DFT results

compound, space group, case, experimental value, theory, remark, result
As3Ca4La2O2, "I4/mmm, tetragonal", -, -, HSE06, doubtful, DOS within ~0.4 eV of E_F 0.189 states/eV per atom
As2AuCuK4, "C2/m, monoclinic", "strontium on the potassium site, 1 of 16 replaced", -, r2SCAN, -, lattice parameter along the a axis 7.654 Å; b 9.929 Å; c-axis length 5.942 Å; ⟨d⟩ from the doped site to its 15 NNs 3.663 Å; per-atom volume change ΔV/V_0 -0.761 %
Cs2I6Po (111), "Fm-3m, cubic", 20.3 Å thick film, -, BLYP+D3(BJ), -, E_vac − E_VBM 5.2 eV
Mo3Rh, Pm-3n, -, -, PBEsol, -, mean atomic volume 15 Å³ per atom
Ba2MgAu6Al, R-3m, "(10-10) surface, 7.9 Å film", -, HSE06, doubtful: it includes the strain energy of another functional's geometry, E_surf 0.7 J/m²
CIrV2, "R3m, rhombohedral", -, -, PBEsol, -, DOS within ~0.2 eV of E_F 0.586 states/eV per atom; Fermi velocity averaged over the Fermi surface 3.052 10⁵ m/s; Hill shear modulus 154.9 GPa; VRH Young's modulus 395.7 GPa; C11 502.4 GPa; C12 180.9 GPa
CaLi4Sb2 (10-11), "R-3m, rhombohedral", 7.9 Å thick film, -, HISS+SOC, -, calculated direct band gap 1.313 eV
AgAuPdSc (100), "I-4m2, tetragonal", 4.0 Å thick film, -, r2SCAN, -, electron work function 4.4 eV
Ba3Ge16Ir4, "Fmmm, orthorhombic", "neutral germanium vacancy (site 4 of 4), 46-atom host supercell, chemical potentials taken from the elemental phases", -, HSE06, doubtful: it includes the strain energy of another functional's geometry, ΔE_f 1.5 eV
Ga2InN6Sc3, "Amm2, orthorhombic", "neutral gallium vacancy (site 2 of 2), 24-atom supercell", -, r2SCAN, -, mean radial shift ⟨Δr⟩ of the defect's first neighbours (negative if inward) 0.196 Å; max. displacement of host atoms 0.251 Å
Ag2BaSn2, "I4/mmm, tetragonal", -, volume = 26.26 Å³/atom (diffraction), PET-MAD-S 1.6 (machine-learned potential), -, mean atomic volume 27 Å³ per atom
GaIn2N6Sc3, "Amm2, orthorhombic", "neutral scandium vacancy (site 3 of 3), 24-atom host supercell, chemical potentials taken from the elemental phases", -, SevenNet-0+D3(BJ) (machine-learned potential), -, ΔE_f 8.5 eV
SiV5 (010), "Cmmm, orthorhombic", 12.2 Å thick film, -, HSE06, doubtful: it includes the strain energy of another functional's geometry, E_surf 3.2 J/m²
Sr2YTaO6, P21/c, "(010) surface, 5.9 Å film", -, LDA, -, E_vac − E_VBM 4.9 eV
Nb3Au, Pm-3n, "Y substituting for Nb, 1 in 24", -, r2SCAN+SOC, doubtful: it includes the strain energy of another functional's geometry, energy of substitution 0.4 eV
Ge2N8Si3Sn, "Pm, monoclinic", "chromium on the germanium site (site 1 of 2), 1 of 4 replaced", -, PBEsol, -, total spin moment per cell 2 μB; largest local magnetic moment (spin contribution) 1.766 μB
MnCr2TeO8, Cmmm, "neutral O vacancy (next to 2 Cr and 1 Mn), 24-atom cell, from the pure elements", -, HSE06, not the ground state; doubtful: it includes the strain energy of another functional's geometry, ΔE_f 3.4 eV
IrLi4O5, "I4/m, tetragonal", -, -, HSE06, -, DOS within ~0.4 eV of E_F 0.238 states/eV per atom
C3N6Y2, "C2/m, monoclinic", "manganese on the yttrium site, 1 of 6 replaced", -, PET-OMat-S (machine-learned potential), -, energy of substitution 6.0 eV
Au3CuLa2, "Pmm2, orthorhombic", "neutral lanthanum-on-gold antisite defect (next to 3 Au), 24-atom supercell", -, optB88-vdW, -, DOS within ~0.4 eV of E_F 0.758 states/eV per atom
Ni3Rh2, -, "(001)-cut slab, ~13 Å thick ({110} of the parent cubic lattice), outermost Ni replaced by Cu", -, r2SCAN, -, magnetization M 0.7 μB per atom
BaCd2, "Imma, orthorhombic", "lanthanum on the barium site, 1 of 8 replaced", -, r2SCAN, -, DOS within ~0.4 eV of E_F 0.766 states/eV per atom
ZrNi2Si2, I4/mmm, "Sn substituting for Si, 1 in 10", -, PBEsol, -, DOS within ~0.4 eV of E_F 0.603 states/eV per atom
Al2Fe3V3, "R3m, rhombohedral", "neutral vanadium-on-aluminum antisite defect (next to 7 Fe and 7 V), 32-atom host supercell, chemical potentials taken from the elemental phases", -, PBEsol, -, ΔE_f 0.7 eV